Calculated properties

| formula | space group | case | method | remark | result | lab value |
|---|---|---|---|---|---|---|
| SnTiS3Se | No. 156 | - | PBE+D3(BJ) | - | a 3.559 Å; unit-cell parameter c 11.56 Å; calculated density 4.475 g/cm³; average nearest-neighbor distance 2.517 Å | - |
| NbMoO5 (niobium molybdenum oxide) | No. 38 | - | DFT-PBEsol | - | a 3.796 Å; unit cell dimension b 3.833 Å; unit-cell parameter c 12.86 Å; calculated density 4.771 g/cm³; average nearest-neighbor distance 1.896 Å; shortest center-to-vertex distance in the O coordination polyhedron 1.820 Å | - |
| beta-Sn3N4 | - | -0.75% uniaxial deformation along [11-20] | DFT-PBE | - | a 8.957 Å; unit-cell parameter c 3.474 Å; calculated density 5.707 g/cm³; average nearest-neighbor distance 2.051 Å; shortest center-to-vertex distance in the N coordination polyhedron 2.047 Å; distance from N to its farthest first-shell neighbor 2.078 Å | unstrained Sn3N4 (γ, spinel, Fd-3m): density = 7.42 g/cm³ |
| Cd-In compound Cd3In | No. 166 | - | DFT-PBE | doubtful | a 3.382 Å; unit-cell parameter c 28.86 Å; average nearest-neighbor distance 3.072 Å | - |
| WN | P63mc | -1% uniaxial strain along [0001] | DFT-PBEsol | - | a 5.696 Å; unit-cell parameter c 5.682 Å; calculated density 16.46 g/cm³; average nearest-neighbor distance 2.153 Å; shortest center-to-vertex distance in the W coordination polyhedron 2.142 Å; distance from W to its farthest first-shell neighbor 2.207 Å | unstrained WN (hexagonal, P-6m2): density = 15940 kg/m³ |
| Rb2KNi3F9 (rubidium potassium nickel fluoride) | No. 123 | - | PBE+U | - | a 4.112 Å; unit-cell parameter c 12.32 Å | - |
| LiHNb2O6 | R3 | at 1.5 GPa | DFT-PBEsol | - | a 4.833 Å; unit-cell parameter c 14.12 Å; calculated density 5.055 g/cm³; average nearest-neighbor distance 1.735 Å; shortest center-to-vertex distance in the Nb coordination polyhedron 1.861 Å; distance from Nb to its farthest first-shell neighbor 2.049 Å | - |
| ordered Ge0.3125Si0.6875 | No. 6 | (010) plane strained biaxially by -2% | DFT-r2SCAN | - | a 6.577 Å; unit cell dimension b 3.915 Å; unit-cell parameter c 12.57 Å; calculated density 3.449 g/cm³; average nearest-neighbor distance 2.341 Å; shortest center-to-vertex distance in the Ge coordination polyhedron 2.353 Å | - |
| CoMn2ReO6 (cobalt manganese rhenium oxide) | No. 2 | - | PBE+U | - | a 5.284 Å; unit cell dimension b 5.408 Å; unit-cell parameter c 7.692 Å | - |
| orthorhombic PdSi | - | (001) plane strained biaxially by +1.5% | DFT-PBE | - | a 5.701 Å; unit cell dimension b 3.512 Å; unit-cell parameter c 6.095 Å; calculated density 7.321 g/cm³; average nearest-neighbor distance 2.466 Å; shortest center-to-vertex distance in the Si coordination polyhedron 2.466 Å | PdSi (Pnma): a = 5.65, b = 3.4, c = 6.15 Å (powder, X-ray diffraction, on the paper's own axes); unstrained PdSi (Pnma): density = 7.69 g/cm³ |
| Ge4S2SeTe | Pm | +2% biaxial strain in the (001) plane | rev-vdW-DF2 | - | a 4.558 Å; unit cell dimension b 3.942 Å; calculated density 4.809 g/cm³; average nearest-neighbor distance 2.533 Å; shortest center-to-vertex distance in the Ge coordination polyhedron 2.430 Å | - |
| Nb-Co-Pt compound NbCo2Pt | No. 123 | -1% uniaxial deformation along [110] | DFT-PBEsol | - | a 3.771 Å; unit-cell parameter c 3.598 Å; calculated density 13.17 g/cm³; average nearest-neighbor distance 2.606 Å; shortest center-to-vertex distance in the Pt coordination polyhedron 2.606 Å; distance from Pt to its farthest first-shell neighbor 2.681 Å | - |